{"formula": "B19 TiPt", "sg": "Pmma", "case": "on the lattice of MoPt", "xc": "LDA", "electronic density of states near the Fermi level (within about 0.2 eV) [states/eV per atom]": 1.010, "average v_F [10⁵ m/s]": 3.309}
{"formula": "ordered Cs0.2Rb0.8", "sg": "C2/m", "xc": "r2SCAN", "remark": "doubtful", "density of states at the Fermi level [states/eV per atom]": 0.803}
{"formula": "L10 FePt", "sg": "P4/mmm", "case": "-1.6% biaxial strain in the (001) plane", "xc": "SevenNet-0 (machine-learned potential)", "lowest zone-center optical phonon frequency (negative if imaginary) [cm^-1]": 94.52}
{"formula": "Pb2HfRuO6", "sg": "C2/m", "xc": "SevenNet-0 (machine-learned potential)", "bulk modulus B_0 [GPa]": 167}
{"formula": "SrNbO3", "sg": "Cmcm", "xc": "AM05", "remark": "doubtful: it includes the strain energy of another functional's geometry", "E − E(Pm-3m) [meV per atom]": 122.9}
{"formula": "Ga2AlSbAs2", "sg": "I-4m2", "xc": "PBEsol", "remark": "without LO-TO splitting", "highest phonon wavenumber at q = 0 (without LO–TO splitting) [cm^-1]": 354}
{"formula": "Ba2LaNbSe6", "sg": "C2/m", "xc": "PBE", "harmonic mean of the directional hole effective masses [m₀]": 1.219}
{"formula": "LuSbPNF2", "sg": "Pm", "case": "+1.6% biaxial strain in the (010) plane", "xc": "PBE", "distance from Lu to its farthest first-shell neighbor [Å]": 2.253, "ε_zz (z normal to the (010) plane) [%]": -0.671}
{"formula": "HfSi5N8", "sg": "Pm", "xc": "PET-MAD-S 1.6 (machine-learned potential)", "lowest zone-center optical phonon frequency (negative if imaginary) [cm^-1]": 63.42}
{"formula": "chernovite (yttrium arsenate)", "xc": "HSE06@PBE", "calculated smallest direct gap [eV]": 5.618}
{"formula": "potassium hexachlorostannate(IV)", "sg": "Fm-3m", "case": "P = 1 GPa", "xc": "PET-OMat-S (machine-learned potential)", "volume [Å^3/atom]": 27.9, "expt.": "K2SnCl6 (Fm-3m) at ambient pressure: volume = 27.64 Å³/atom (diffraction)"}
{"formula": "trizinc diantimonide", "sg": "P42/nmc", "xc": "r2SCAN", "electronic density of states near the Fermi level (within about 0.4 eV) [states/eV per atom]": 0.100}